Computed values

- Hf3Mn2Ga6 (space group Pmmn), (011) surface: RPBE ΔE$_{ads}$ of undissociated NH$_3$ at the RPBE level -0.89 eV
- rubidium copper tantalum selenide (RbCu$_2$TaSe$_4$) (space group Ama2, No. 40): r²SCAN density ρ 5.45 g cm⁻³, decomposition energy (negative if stable) -10 meV atom⁻¹, cohesive energy (E$_{coh}$) 4.21 eV atom⁻¹
- yttrium diselenide (YSe$_2$) (space group Immm, No. 71), (010) slab: r2SCAN+rVV10 surface energy γ 0.5 J m⁻²
- Fe-Co-Ni compound FeCo$_4$Ni$_4$ (space group I4/mmm, No. 139): r²SCAN net magnetization 1.4 μ_B/atom
- neodymium orthoferrite (NdFeO$_3$): r²SCAN volume 12 Å^3/atom [observed: volume 11.82 Å³/atom (293 K, diffraction)]
- YZr3O (space group Pm-3m), (211) surface: r²SCAN surface energy γ 1.4 J m⁻²
- barium copper telluride (BaCuTe$_2$) (space group P2$_1$/c, No. 14): r2SCANh net magnetization 0.0 μ_B/atom
- ordered YSe$_{0.5}$S$_{0.5}$ (space group R3m, No. 160): r²SCAN volume 23 Å^3/atom
- BGGS (BaGa$_2$GeS$_6$) (space group P3, No. 143): HSE calculated lowest direct bandgap 3.30 eV, calculated band-gap energy (incl. SOC) 3.24 eV [observed: BaGa2GeS6 (trigonal, R3): band gap 3.23 eV]
- CuGeAsSe (space group R3m, No. 160): r2SCAN+rVV10 volume 21 Å^3/atom
- In$_2$Ba$_4$Te$_2$S$_5$ (space group P4/mbm, No. 127): r²SCAN volume 30 Å^3/atom
- yttrium tritelluride (YTe$_3$) (space group Cmcm, No. 63), (010) slab: r2SCAN+rVV10 surface energy γ 0.2 J m⁻²
- indium tin bromide (In$_6$SnBr$_8$) (space group R$\bar{3}$, No. 148): G0W0 with spin-orbit coupling calculated bandgap 3.5 eV
- Zr$_8$Cr$_8$FeAg$_7$S$_{32}$ (space group Fmm2, No. 42): r²SCAN bulk elastic modulus 78 GPa
- SnSCNF (space group Pnma, No. 62), $\mathrm{H_{i}}$ center: r2SCAN+rVV10, against HSE06's band edges depth of the defect's deepest level from the nearer band edge 1.65 eV, E$_C$ − E$_D$ 1.65 eV, defect acceptor level above the valence band edge 1.91 eV, formation energy of interstitial H⁺ with the Fermi level at the valence band maximum -0.03 eV
- ordered Sr$_{0.5}$Ca$_{0.5}$AlSiN$_3$ (space group P1, No. 1): HSE06+D3 volume 12 Å^3/atom
- strontium gallium germanide (SrGaGe$_2$) (space group Cmcm, No. 63): r²SCAN formation energy -0.4 eV atom⁻¹
- La-Au-Zn compound LaAu$_3$Zn$_2$ (space group P6/mmm, No. 191): r²SCAN net magnetization 0.0 μ_B/atom
- lutetium ruthenium boride (LuRuB$_2$) (space group Pnma, No. 62), (201) slab: r²SCAN surface energy γ 2.5 J m⁻²
- (210)-oriented Pd$_4$SiAs surface (space group Pnma, No. 62): r²SCAN surface energy γ 1.2 J m⁻²
- (10$\bar{1}$0)-oriented hcp magnesium surface (space group P6$_3$/mmc, No. 194): r²SCAN E$_{vac}$ − E$_F$ 3.7 eV [observed: Mg (P63/mmc): work function 3.7 eV (in vacuum)]
- Er-Ag-Sn compound ErAgSn$_2$ (space group P4/mmm, No. 123): r2SCAN+rVV10 (remark: 4f moments left out) net magnetization 0.0 μ_B/atom
- Li-Rh-Zn compound LiRh$_2$Zn$_3$ (space group Cmmm, No. 65): r2SCAN+rVV10 density ρ 8.56 g cm⁻³, decomposition energy (negative if stable) 14 meV atom⁻¹, cohesive energy (E$_{coh}$) 3.49 eV atom⁻¹, electronic DOS g(E$_F$) 0.25 per eV per atom
- W2Mo3Si3 (space group Ibam): RPBE E$_{ads}$(H) from RPBE -0.70 eV, E$_{ads}$(N) from RPBE -1.34 eV, RPBE adsorption energy difference E$_{ads}$(H) − E$_{ads}$(N) 0.635 eV
- niobium beryllium boride (Nb$_3$Be$_2$B$_2$) (space group Immm, No. 71): GGA-PBEsol shear modulus 177 GPa, tensile modulus 421 GPa
- Pd-Sn compound Pd$_2$Sn$_3$ (space group P6$_3$/mmc, No. 194): r²SCAN shear modulus 32 GPa, tensile modulus 87 GPa
- hexagonal perovskite Ir$_2$NiBa$_3$O$_9$: r²SCAN volume 14 Å^3/atom
- Zn$_2$CdTe$_2$S (space group Cmc2$_1$, No. 36), start: r²SCAN: G0W0 from r2SCAN smallest vertical quasi-particle gap at the G₀W₀ level with an r²SCAN reference 2.45 eV, minimum direct gap minus fundamental gap from G0W0 on top of r2SCAN 0.00 eV
- calcium zirconium oxide (Ca$_3$ZrO$_5$) (space group I4/mcm, No. 140): G0W0 from r2SCAN calculated QP gap at the G0W0 level 4.59 eV
- BaLaGaO4 (space group P212121): r²SCAN shear modulus 49 GPa, tensile modulus 128 GPa
- Ag2Te3S (space group Cc): r2SCAN+rVV10 shear modulus 15 GPa, tensile modulus 36 GPa
- barium nickel tantalate (Ba$_3$NiTa$_2$O$_9$) (space group P$\bar{3}$m1, No. 164): r2SCAN (on a learned potential's structures, which DFT didn't relax again where its forces were small, with any size correction from that potential's own relaxations) migration energy for vacancy-mediated O diffusion along the most favorable pathway 0.88 eV